Within SevenNet-0 (machine-learned potential), Ba₃TiO₅ (I4/mcm) (remark: without LO-TO splitting) is found to have an ω_max(Γ) of 732 cm⁻¹.
Within MACE-MPA-0 (machine-learned potential), GeHf₂O₆ (C222) (remark: without LO-TO splitting) is found to have an ω_max(Γ) of 894 cm⁻¹.
YPtGa3 (I-4m2) was studied in SevenNet-l3i5 (machine-learned potential) (remark: without LO-TO splitting), where its ω_max(Γ) equals 263 cm⁻¹.
PbHfO₂S (P4/mmm) was studied in PBE (remark: without LO-TO splitting), where its ω_max(Γ) equals 454 cm⁻¹.
Within SevenNet-l3i5 (machine-learned potential), SnSi4C5 (P3m1) (remark: without LO-TO splitting) is found to have an ω_max(Γ) of 880 cm⁻¹.
InGaTe2 (I4/mcm) (+1.2% biaxial strain in the (001) plane) was studied in PBEsol (remark: without LO-TO splitting), where its ω_max(Γ) equals 219 cm⁻¹.
B₂NP (P-6m2) was studied in rev-vdW-DF2 (remark: without LO-TO splitting), where its ω_max(Γ) equals 1333 cm⁻¹.
Within GFN1-xTB (tight binding), ordered In₀.₂₅Ga₀.₅Al₀.₂₅As (P-4m2) (-3.6% strain along [100], no Poisson relaxation) (remark: without LO-TO splitting) is found to have an ω_max(Γ) of 356 cm⁻¹.
In the lab, unstrained NbAs (non-centrosymmetric body-centred tetragonal (NbAs type), I41md) shows a highest zone-centre phonon of 268.2 cm⁻¹ (single crystal, 300 K, polarized micro-Raman). Within PBEsol, NbAs (I41md) (+3.6% uniaxial strain along [001], other dimensions held) (remark: doubtful: the k-mesh, or the interpolation on it, may be too coarse; without LO-TO splitting) is found to have an ω_max(Γ) of 261 cm⁻¹.
Within GFN1-xTB (tight binding), hcp copper ((11-20)-plane biaxial strain: +2.4%) (remark: without LO-TO splitting) is found to have an ω_max(Γ) of 131 cm⁻¹.
When unstrained Cu3NbS4 (P-43m) is measured, the highest zone-centre phonon is 440 cm⁻¹ (infrared reflectivity). Within LDA, sulvanite-type copper niobium sulfide (uniaxial strain ε = -1% along [001]) (remark: without LO-TO splitting) is found to have an ω_max(Γ) of 443 cm⁻¹.
Within revPBE, fcc lanthanum trihydride (+1% strain along [110], no Poisson relaxation) (remark: without LO-TO splitting) is found to have an ω_max(Γ) of 939 cm⁻¹.